DFT results

Na2ScO6Br [R-3] by SOGGA -> bulk modulus 130 GPa
sodalite-type MgO by GW (G0W0@HSE06) -> calculated band gap 5.92 eV; vs observed: MgO (magnesia, Fm-3m): band gap 7.8 eV
WMoPt2Al4 [Pmmm] by vdW-DF2 -> density of states within about 0.2 eV of the Fermi level 0.856 states/eV per atom
MgHgO2 [R-3m] by GGA-PBEsol -> bulk modulus 103 GPa
BaSrSn2N4 [I-4], uniaxial strain ε = -0.5% along [110] by vdW-DF-cx -> energy relative to the unstrained cell -0.007 meV/atom, uniaxial stress, positive in tension 0.014 GPa
TaPtGe [P21/m] by BEEF-vdW -> density of states within about 0.2 eV of the Fermi level 0.418 states/eV per atom
alpha-GeSe, uniaxial strain ε = +0.5% along [010] by rVV10 -> energy relative to the unstrained cell 0.083 meV/atom, uniaxial stress, positive in tension 0.213 GPa
Ca2Au [Cmce] by GGA-PBEsol -> energy of formation -0.46 eV/atom
Sr2LaNbO6 [R-3] by HSE -> volume 15.2 Å³/atom
TiTa3C2 [P3m1] by mBEEF -> density of states within about 0.2 eV of the Fermi level 0.545 states/eV per atom
ZrSn6 [Fm-3m] by HSE (remark: doubtful: the k-mesh, or the interpolation on it, may be too coarse) -> density of states within about 0.2 eV of the Fermi level 0.383 states/eV per atom
Co2TiSi2 [I4/mmm] by HSE -> volume 12.4 Å³/atom
YZrIn [I4mm] by MACE-MPA-0 (machine-learned potential) -> lowest optical phonon at the zone centre (negative if imaginary) 93.34 cm⁻¹
SnSi3 [P-4m2], pressurized to 0.5 GPa by GFN1-xTB (tight binding) -> lowest optical phonon at the zone centre (negative if imaginary) 71.47 cm⁻¹
Na3As-type K3As [P63/mmc] by r²SCAN -> volume 37.2 Å³/atom; vs observed: volume 36.99 Å³/atom (diffraction)
SrThBr6 [R-3], (0001) biaxial strain, ε = +2% by GGA-PBEsol -> lowest optical phonon at the zone centre (negative if imaginary) 33.18 cm⁻¹, mean electronic relative permittivity 3.392, long-wavelength refractive index (mean over directions) 1.842, birefringence (extraordinary less ordinary index) 0.012
ZrSiC2 [P3m1], (0001) biaxial strain, ε = +1.2% by GW (G0W0@r2SCAN) -> calculated band gap 1.41 eV
LiIrSe2 [P-3m1] by GGA-PBEsol -> bulk modulus 67 GPa
CsCl-type InLa [Pm-3m] by GGA-PBEsol -> bulk modulus 54 GPa
Mg2ZnTe3 [Cc] by GGA-PBEsol -> volume 31.5 Å³/atom
Ba4N2HI [R-3m], cell parameters taken from Ba4N2HBr by GGA-PBEsol -> lowest optical phonon at the zone centre (negative if imaginary) 24.43 cm⁻¹
In2Ga3AlAs6 [P3m1] by r2SCAN+rVV10 -> calculated smallest direct gap 0.468 eV
Sc5Co4Pt [P4/mmm] by GGA-PBEsol -> net moment 0.12 μB/atom
Na2LiTaS4 [P-42m], uniaxial strain ε = +2% along [100] by PET-OMat-S+D3(BJ) (machine-learned potential) (remark: without LO-TO splitting) -> top optical phonon 468 cm-1
PbGe [P63mc] by r²SCAN (remark: without LO-TO splitting) -> top optical phonon 190 cm-1
YZr2Cu [P4mm] by GGA-PBEsol -> phonon-limited resistivity at 300 K 97.0 μΩ cm
Li2PbGeCl6 [R3] by GGA-PBEsol -> energy of formation -1.35 eV/atom
ScGaN2 [Cmmm] by GGA-PBEsol -> density 5.673 g/cm³, mean distance to the nearest neighbour 2.094 Å, lattice constant a 4.444 Å, lattice constant b 12.76 Å, lattice constant c 4.420 Å, mean distance from the Ga site to its 6 nearest neighbours 2.170 Å
RbOsF6 [R-3m] by mBJ -> net moment 0.38 μB/atom
CsTlIn2Cl4 [P2/m] by AM05 -> energy of formation -1.23 eV/atom
HfSnS4 [I-4] by r²SCAN (remark: without LO-TO splitting) -> top optical phonon 388 cm-1
Cu3AsSe4 [P-43m] by HSE -> calculated band gap 0.00 eV; vs observed: Cu3AsSe4 (I-42m): band gap 0.88 eV (298 K)